Calculated properties

1. MgHfZr<sub>2</sub> in Pmm2, #25, pressure: 8 GPa: PET-MAD-S 1.6 (machine-learned potential) volume per atom 20.4 Å^3/atom
2. ScInGaN<sub>3</sub> in Imm2, #44, ε<sub>biax</sub> = +2.4% in the (001) plane, all other strains zero: B3LYP calculated minimum vertical band gap 2.762 eV
3. PbBi<sub>2</sub>TiO<sub>6</sub> in R3, #146: LDA+U (remark: without LO-TO splitting) highest phonon wavenumber at q = 0 (without LO–TO splitting) 610 cm⁻¹
4. B2 AuMg in Pm-3m: PBEsol (remark: doubtful) mean Fermi velocity ⟨v<sub>F</sub>⟩ 13.44 10⁵ m/s
5. Sr<sub>2</sub>ZrTiO<sub>6</sub> in I4/m, #87: PBE lattice parameter a 5.682 Å, c-axis length 8.157 Å, theoretical density 5.175 g/cm^3, average nearest-neighbor distance 2.122 Å, shortest bond length from Zr to its first coordination sphere 2.095 Å, longest center-to-vertex distance in the Zr coordination polyhedron 2.098 Å
6. half-Heusler ScNiSb in F-43m, #216: r2SCAN volume per atom 18.8 Å^3/atom
7. In<sub>2</sub>CTe in R3m, #160, (0001) biaxial strain, ε = +0.5%: PW91 density of electronic states g(E) within roughly 0.2 eV on either side of the Fermi level 0.015 states/eV per atom
8. SnSi<sub>3</sub>O<sub>8</sub> in Fmm2, #42, pressure: 4 GPa: PBE (remark: doubtful) harmonic average of the effective mass of holes over crystal directions 2.070 m0
9. W<sub>3</sub>GeSi<sub>5</sub> in Cm, #8, ε<sub>biax</sub> = +3.6% in the (001) plane, all other strains zero: PET-OMAD-S (machine-learned potential) energy relative to the unstrained structure 52.67 meV per atom, avg. in-plane stress (+ = tension) 15.89 GPa
10. Ta<sub>2</sub>CSi in R-3m, #166: PBE minimum optical phonon frequency ω<sub>min</sub> at the Γ point (imaginary modes negative) 116.2 cm⁻¹
11. PtPdSi<sub>2</sub> in P2<sub>1</sub>/m, #11: PET-OMat-S (machine-learned potential) arithmetic mean of the Voigt and Reuss shear moduli 64.69 GPa, polycrystalline Young's modulus (Hill) 170.6 GPa
12. cubic BaSnO<sub>3</sub> in Pm-3m, #221: PBEsol calculated VBM–CBM gap 0.72 eV [experimental value: band gap = 3.1 eV (perovskite)]
13. CaPb<sub>3</sub>Se<sub>2</sub>S<sub>2</sub> in P4/mmm, #123: PBEsol (remark: without LO-TO splitting) highest phonon wavenumber at q = 0 (without LO–TO splitting) 175 cm⁻¹
14. In<sub>3</sub>Ga<sub>5</sub>N<sub>8</sub> in Pm, #6: MACE-MPA-0 (machine-learned potential) arithmetic mean of the Voigt and Reuss shear moduli 71.69 GPa, polycrystalline Young's modulus (Hill) 181.1 GPa, Poisson's ratio ν<sub>H</sub> in the Hill approximation 0.263, hardness (Vickers, empirical estimate) 10.82 GPa, longitudinal wave velocity of the polycrystalline aggregate 5.921 km s⁻¹, v<sub>t</sub> (polycrystal) 3.359 km s⁻¹
15. Cu<sub>2</sub>AlGaO<sub>4</sub> in P-3m1, #164: GW (G0W0@PBE) calculated VBM–CBM gap 2.33 eV [experimental value: CuAl0.5Ga0.5O2 (alloy, R-3m): band gap = 2.84 eV (optical absorption)]
16. CeVO4 in I41/amd, +1.6% biaxial strain in the (100) plane: r2SCAN (remark: doubtful) density of electronic states g(E) within roughly 0.4 eV on either side of the Fermi level 0.588 states/eV per atom, spin polarization near the Fermi level 88.77 %